At the PBEsol+U level, Cu2NiSiO4 (space group P2/m) (+1.6% uniaxial strain along [001]) shows a magnetization M of 0.2 Bohr magnetons per atom.

According to PBEsol, WMoNiAl (space group F-43m) (on the lattice of TaMoNiAl) has a magnetization M of 0.0 Bohr magnetons per atom.

At the PBEsol level, Mg3 O4 V1 (space group P2/c, monoclinic) ((100) biaxial strain, ε = -2.4%) shows a magnetization M of 0.0 Bohr magnetons per atom.

According to PBEsol+SOC, orthorhombic CuGeO$_3$ (space group Pmma, orthorhombic) ((001) biaxial strain, ε = +0.5%) (remark: not the ground state) has a magnetization M of 0.2 Bohr magnetons per atom.

At the r2SCAN+SOC level, Fe1 Pd1 (space group I4$_1$/amd, tetragonal) ((001) biaxial strain, ε = +1%) shows a magnetization M of 1.8 Bohr magnetons per atom. When unstrained Fe1 Pd1 (alloy, Fm-3m) is measured, the saturation moment per atom is 1.685 μB (magnetic induction).

According to TPSS, CdCo3O4 (space group P-4m2) (remark: not the ground state) has a magnetization M of 1.1 Bohr magnetons per atom.

At the PBEsol level, Co1 Ni2 Ru2 (space group C2/m, monoclinic) shows a magnetization M of 0.5 Bohr magnetons per atom.

At the WC level, Fe2Sb (space group P4/nmm) shows a magnetization M of 1.6 Bohr magnetons per atom.